| compound | symmetry | case | method | remark | result | experiment |
|---|---|---|---|---|---|---|
| Cs2TaSCl5 | I4mm | - | r2SCAN | - | density 3.837 g/cm³; mean distance to the nearest neighbour 2.659 Å; lattice constant a 7.277 Å; lattice constant c 10.72 Å; mean distance from the Cs site to its 12 nearest neighbours 3.696 Å | - |
| ordered Mo0.5W0.5S2 | #187 | - | PET-OMAD-S+D3(BJ) (machine-learned potential) | - | highest zone-centre vibration of the computed cell 467.7 cm⁻¹ | - |
| InGeSb | #166 | - | HSE06 | - | calculated band gap 0.0 eV | - |
| Ba2Sb | #139 | - | PBEsol | - | volume 41 Å³ per atom | - |
| InBiAu | #216 | - | PBEsol | - | volume 26 Å³ per atom | - |
| GaIn2ScO6 | #187 | - | HSE06 | - | calculated smallest direct gap 3.680 eV | - |
| open-framework silicon (Si24) | - | +2.25% shear strain between [010] and [001] | spline MEAM (force field) | - | lowest optical phonon at the zone centre (negative if imaginary) 67.78 cm⁻¹ | - |
| beta-magnesium silicide | - | -1% biaxial strain in the (111) plane | TM | - | volume 20 Å³ per atom | unstrained Mg2Si (Fm-3m): volume = 21.22 Å³/atom (diffraction) |
| AlCrCl6 | #148 | - | HSE06 | - | largest spin moment on one atom 2.890 μB | - |
| SrCdZn2Si2 | P-3m1 | - | PBEsol | - | energy of formation -0.1 eV per atom | - |
| CdCaAsH | #186 | on the lattice of CaCdPH | PBEsol+D3(BJ)-ATM | - | lowest optical phonon at the zone centre (negative if imaginary) 68.88 cm⁻¹; mean electronic relative permittivity 9.712; long-wavelength refractive index (mean over directions) 3.116 | - |
| PtS (platinum(II) sulfide) | #84 | -0.75% biaxial strain in the (001) plane | SevenNet-l3i5 (machine-learned potential) | - | volume 17 Å³ per atom | unstrained PtS (P42/mmc): volume = 18.36 Å³/atom (diffraction) |
| NiAs-type MgTe | P63/mmc | -3% biaxial strain in the (11-20) plane | AM05 | - | lowest optical phonon at the zone centre (negative if imaginary) 100.6 cm⁻¹; mean electronic relative permittivity 9.072; long-wavelength refractive index (mean over directions) 3.012 | - |
| ordered In2.5Ga0.5S4 | #82 | +2% uniaxial strain along [110], other dimensions held | PBEsol | - | density of states within about 0.4 eV of the Fermi level 0.254 states/eV per atom; energy relative to the unstrained cell 2.269 meV/atom; uniaxial stress, positive in tension 1.542 GPa | - |
| beta-diniobium nitride | #162 | - | r2SCAN | - | energy of formation -1.1 eV per atom | formation enthalpy = -255.6 kJ/mol (298.15 K, combustion bomb calorimetry) |
| Mg4AuCu | I422 | - | PBEsol | - | lowest optical phonon at the zone centre (negative if imaginary) 107.9 cm⁻¹; resistivity from phonons at 300 K (in the basal plane) 5.212 μΩ cm; resistivity from phonons at 300 K (along c) 6.321 μΩ cm; electron-phonon coupling constant λ 0.252; electrons' mean free path at 300 K 20.34 nm | - |
| CuBS2 | #122 | - | r²SCAN+D4 | - | volume 14 Å³ per atom | - |
| AlPd | #166 | - | HSE12 | - | calculated band gap 0.0 eV | - |
| In3As2P | I-4m2 | - | PET-OMAD-S (machine-learned potential) | - | shear modulus (Hill average) 26.67 GPa; Young's modulus (Hill average) 69.03 GPa; elastic constant C11 98.41 GPa; elastic constant C12 24.76 GPa; elastic constant C13 44.55 GPa; elastic constant C33 78.69 GPa | - |
| ZnGa2In | #123 | - | r2SCAN | - | lowest optical phonon at the zone centre (negative if imaginary) -45.47 cm⁻¹ | - |
| hcp V | P63/mmc | - | MEAM (force field) | doubtful: it relaxed to a cell whose proportions differ from the given one's by over 8% | volume 14 Å³ per atom | V (Im-3m): volume = 13.73 Å³/atom (diffraction) |
| Cd2GeSe4 | #121 | +0.8% biaxial strain in the (001) plane | r2SCAN | without LO-TO splitting | top optical phonon 281 cm⁻¹ | - |
| Nb3Cr | P4/mmm | - | PBEsol | - | elastic Debye temperature 270.5 K | - |
| Ba2GaNbO6 | Fm-3m | -1.5% biaxial strain in the (111) plane | HSE06+BSE | - | binding energy of the lowest direct exciton 0.789 eV; refractive index at 589 nm with excitons 2.269 | - |